A niobium substitutional on tantalum in intermetallic TaNi6Ga (P4/mmm) (on 1 of 4 sublattice sites) was studied in r2SCAN+SOC (remark: doubtful: it includes the strain energy of another functional's geometry), where its substitution energy E_sub equals 0.3 eV.
A germanium substitutional on silicon in Y4SiAsS2 (P2/m) (on 1 of 4 sublattice sites) was studied in r2SCAN, where its a-axis lattice constant equals 6.973 Å, its unit-cell edge length b equals 4.041 Å, its c equals 7.009 Å, its average bond length at the dopant site (6 nearest neighbors) equals 2.835 Å and its change in cell volume per atom equals 0.104 %.
A copper substitutional on silver (6-fold site) in silver selenide Ag5Se4 (I4/m) (on 1 of 15 sublattice sites) was studied in PBEsol, where its density of states within about 0.4 eV of the Fermi energy equals 0.468 states/eV per atom.
Within MACE-MPA-0 (machine-learned potential), the (11-20) facet of barium palladium phosphide BaPdP (P6_3/mmc) (6.2 Å thick film) is found to have a surface energy γ of 0.8 J/m2.
The (100) surface of MgPt5Ag2 (I4/mmm) (3.9 Å film) was studied in r2SCAN+SOC, where its IP equals 4.9 eV.
In6GaAlN6As2 (Cm) was studied in rev-vdW-DF2, where its density of states within about 0.4 eV of the Fermi energy equals 0.109 states/eV per atom and its enthalpy of mixing ΔH_mix from the Pm end members AlIn3N3As and GaIn3N3As equals -0.251 meV atom⁻¹.
The (110) facet of rubidium cadmium zinc oxide Rb2CdZn2O4 (C2/m) (13.1 Å thick film) was studied in HSE06, where its vertical distance between the film's topmost and bottommost nuclei equals 12.83 Å and its shortest nearest-neighbor distance equals 1.839 Å.
Measurements on CoNdAsO (P4/nmm) find an ordered moment of 1.39 μB (tetragonal ZrCuSiAs type, for Nd, 0.3 K, powder neutron diffraction). Within v2-sregTM, CoNdAsO (P4/nmm) is found to have a density of states within about 0.2 eV of the Fermi energy of 1.458 states/eV per atom, a spin polarization around the Fermi energy of 87.52 % and a largest local magnetic moment (spin contribution) of 2.862 μ_B.
the cesium calcium zinc selenide Cs2CaZn2Se4 (C2/m) was studied in PBEsol, where its effective mass of electrons equals 0.22 m0.
The (001) facet of intermetallic WPt12 (Im-3) (11.1 Å thick film) was studied in HSE06, where its calculated bandgap energy equals 0.0 eV.
The (110) facet of ordered Si0.5Ge0.5 (Fmmm) (12.7 Å film with H-terminated surfaces) was studied in r2SCAN, where its electron affinity χ equals 3.7 eV.
A neutral Zn-on-In antisite in Ti9ZnIn2 (P4/mmm) (24-atom cell, from the pure elements) was studied in SevenNet-0 (machine-learned potential), where its formation enthalpy equals 0.2 eV.